Crystal, Functional, Cell volume per atom [A^3/atom], experiment
poitevinite (H2CuSO5), PBE+D3(BJ), 10.0, "volume = 9.69 Å³/atom (100 K, diffraction)"